Simulation summary

Task: estimate the PBEsol, at 300 K with vibrations result for PSeY2 (I4_1/amd).
Answer: vibrationally corrected PBEsol equilibrium volume at 300 K 22.73 Å^3/atom

Task: estimate the PBEsol, at 300 K with vibrations result for ScMg4Rh6P6 (Im-3m).
Answer: vibrationally corrected PBEsol equilibrium volume at 300 K 15.09 Å^3/atom

Q: What does PBEsol, at 300 K with vibrations give for B8Co2LuMg (Amm2)?
A: The vibrationally corrected PBEsol equilibrium volume at 300 K is 8.74 Å^3/atom.

Task: estimate the PBEsol, at 300 K with vibrations result for Cr2AlC MAX phase (P63/mmc).
Answer: vibrationally corrected PBEsol equilibrium volume at 300 K 10.89 Å^3/atom

Q: What does PBEsol, at 300 K with vibrations give for AcP12Ru4 (Im-3)?
A: The vibrationally corrected PBEsol equilibrium volume at 300 K is 15.51 Å^3/atom.

Task: estimate the PBEsol, at 300 K with vibrations result for MoP2 (molybdenum diphosphide) (P-6m2).
Answer: vibrationally corrected PBEsol equilibrium volume at 300 K 16.06 Å^3/atom

Task: estimate the PBEsol, at 300 K with vibrations result for Mg2Pd6B (Fm-3m).
Answer: vibrationally corrected PBEsol equilibrium volume at 300 K 14.44 Å^3/atom

Task: estimate the PBEsol, at 300 K with vibrations result for H5Y4 (P-42m).
Answer: vibrationally corrected PBEsol equilibrium volume at 300 K 15.45 Å^3/atom

Task: estimate the PBEsol, at 300 K with vibrations result for K2P3 (Fmmm).
Answer: vibrationally corrected PBEsol equilibrium volume at 300 K 28.93 Å^3/atom

Q: What does PBEsol, at 300 K with vibrations give for B4LiNb (P6/mmm)?
A: The vibrationally corrected PBEsol equilibrium volume at 300 K is 9.30 Å^3/atom.

Q: What does PBEsol, at 300 K with vibrations give for RuSi3Th (I4mm)?
A: The vibrationally corrected PBEsol equilibrium volume at 300 K is 17.48 Å^3/atom.

Q: What does PBEsol, at 300 K with vibrations give for half-Heusler ZrIrAs (F-43m)?
A: The vibrationally corrected PBEsol equilibrium volume at 300 K is 18.93 Å^3/atom.

Task: estimate the PBEsol, at 300 K with vibrations result for NbSnTa (Cmcm).
Answer: vibrationally corrected PBEsol equilibrium volume at 300 K 18.79 Å^3/atom

Q: What does PBEsol, at 300 K with vibrations give for CaB2C2 (I4/mcm)?
A: The vibrationally corrected PBEsol equilibrium volume at 300 K is 10.48 Å^3/atom.

Q: What does PBEsol, at 300 K with vibrations give for NbPtSi (Pnma)?
A: The vibrationally corrected PBEsol equilibrium volume at 300 K is 15.10 Å^3/atom.
As measured, NbPtSi (Pnma) has a volume of 15.00 Å³/atom (diffraction).

Q: What does PBEsol, at 300 K with vibrations give for B2NiTa (Pnma)?
A: The vibrationally corrected PBEsol equilibrium volume at 300 K is 9.48 Å^3/atom.
In the lab, it shows a volume of 9.58 Å³/atom (diffraction).

Q: What does PBEsol, at 300 K with vibrations give for B2Gd3N4 (Immm)?
A: The vibrationally corrected PBEsol equilibrium volume at 300 K is 12.17 Å^3/atom.

Task: estimate the PBEsol, at 300 K with vibrations result for NiPb3Y5 (P6_3/mcm).
Answer: vibrationally corrected PBEsol equilibrium volume at 300 K 26.36 Å^3/atom

Task: estimate the PBEsol, at 300 K with vibrations result for AsCaPt (P6_3/mmc).
Answer: vibrationally corrected PBEsol equilibrium volume at 300 K 21.20 Å^3/atom

Q: What does PBEsol, at 300 K with vibrations give for Dy2MgSi2 (P4/mbm)?
A: The vibrationally corrected PBEsol equilibrium volume at 300 K is 21.18 Å^3/atom.
Experimentally, it has a volume of 21.36 Å³/atom (diffraction).

Q: What does PBEsol, at 300 K with vibrations give for N2SrTi (P4/nmm)?
A: The vibrationally corrected PBEsol equilibrium volume at 300 K is 14.36 Å^3/atom.

Task: estimate the PBEsol, at 300 K with vibrations result for LaP2Tc2 (I4/mmm).
Answer: vibrationally corrected PBEsol equilibrium volume at 300 K 17.32 Å^3/atom

Q: What does PBEsol, at 300 K with vibrations give for B20 cobalt monosilicide?
A: The vibrationally corrected PBEsol equilibrium volume at 300 K is 10.66 Å^3/atom.

Task: estimate the PBEsol, at 300 K with vibrations result for PSiTc (Cm).
Answer: vibrationally corrected PBEsol equilibrium volume at 300 K 13.94 Å^3/atom

Task: estimate the PBEsol, at 300 K with vibrations result for ThOsBN (P4/nmm).
Answer: vibrationally corrected PBEsol equilibrium volume at 300 K 13.73 Å^3/atom

Task: estimate the PBEsol, at 300 K with vibrations result for Li6AuZn (Fm-3m).
Answer: vibrationally corrected PBEsol equilibrium volume at 300 K 16.24 Å^3/atom

Q: What does PBEsol, at 300 K with vibrations give for Heusler HoPbPd2?
A: The vibrationally corrected PBEsol equilibrium volume at 300 K is 19.60 Å^3/atom.

Task: estimate the PBEsol, at 300 K with vibrations result for LuZn12 (I4/mmm).
Answer: vibrationally corrected PBEsol equilibrium volume at 300 K 14.95 Å^3/atom

Task: estimate the PBEsol, at 300 K with vibrations result for CuS4Zr2 (Fd-3m).
Answer: vibrationally corrected PBEsol equilibrium volume at 300 K 19.61 Å^3/atom

Task: estimate the PBEsol, at 300 K with vibrations result for B1 calcium monoselenide.
Answer: vibrationally corrected PBEsol equilibrium volume at 300 K 25.64 Å^3/atom

Task: estimate the PBEsol, at 300 K with vibrations result for AcRu2Si2 (I4/mmm).
Answer: vibrationally corrected PBEsol equilibrium volume at 300 K 18.45 Å^3/atom

Task: estimate the PBEsol, at 300 K with vibrations result for STh2Y (R3m).
Answer: vibrationally corrected PBEsol equilibrium volume at 300 K 27.09 Å^3/atom